DFT results

Stillinger-Weber (force field) predicts that trigonal CdZnSeTe (space group P3m1) has an average volume per atom of 28.1 Å3/atom.
EAM (force field) gives orthorhombic Ti2TaCo6Al3 (space group Pmm2) ((001) biaxial strain, ε = +0.5%) an average volume per atom of 13.9 Å3/atom.
MACE-MPA-0 (machine-learned potential) gives rhombohedral Mg2Zn3Te5 (space group R3m) an average volume per atom of 31.7 Å3/atom.
Measurements on Ta2O5 (Pmmm) find a volume of 12.73 Å³/atom (diffraction). SevenNet-l3i5 (machine-learned potential) gives monoclinic ditantalum pentoxide (space group C2/m) (C2/m before relaxation) an average volume per atom of 18.6 Å3/atom.
PBE predicts that Fe2W (space group P63/mmc) (remark: doubtful) has an average volume per atom of 12.2 Å3/atom.
PBE+D3(BJ) gives trigonal ReMoSe2S2 (space group P3m1) an average volume per atom of 18.1 Å3/atom.
PBEsol predicts that Nb3V2N5 (space group Amm2) (+1% biaxial strain in the (100) plane) has an average volume per atom of 9.9 Å3/atom.
PBE predicts that CsNaCd8P6 (space group Pmmm) has an average volume per atom of 25.9 Å3/atom.
GFN1-xTB (tight binding) gives In2AlGaN4 (space group P3m1) (+0.8% uniaxial strain along [11-20]) an average volume per atom of 15.0 Å3/atom.
PBEsol gives monoclinic ScIn4Al3N8 (space group Pm) an average volume per atom of 13.4 Å3/atom.
Experiment gives Sb (R-3m) at ambient pressure a volume of 30.20 Å³/atom (diffraction). PET-OMAD-S (machine-learned potential) predicts that rhombohedral elemental antimony (space group R-3m) (P = 1.5 GPa) has an average volume per atom of 28.7 Å3/atom.
MACE-MPA-0 (machine-learned potential) gives monoclinic RuNi3Ge2Si2 (space group Pm) ((001) biaxial strain, ε = -3%) an average volume per atom of 13.0 Å3/atom.
PBEsol gives orthorhombic Ga2AlAs3 (space group Imm2) ((001) biaxial strain, ε = +3%) an average volume per atom of 23.7 Å3/atom.
MACE-MPA-0 (machine-learned potential) predicts that monoclinic PdPt3O3Te (space group Pm) (remark: doubtful: it relaxed to a cell whose proportions differ from the given one's by over 8%) has an average volume per atom of 15.6 Å3/atom.
r²SCAN predicts that cubic WAg (space group Pm-3m) (P = 2 GPa) has an average volume per atom of 16.2 Å3/atom.
In the lab, CdAs2O6 (P-31m) shows a volume of 10.91 Å³/atom (293 K, diffraction). PBEsol predicts that trigonal cadmium metaarsenate (space group P-31m) has an average volume per atom of 11.2 Å3/atom.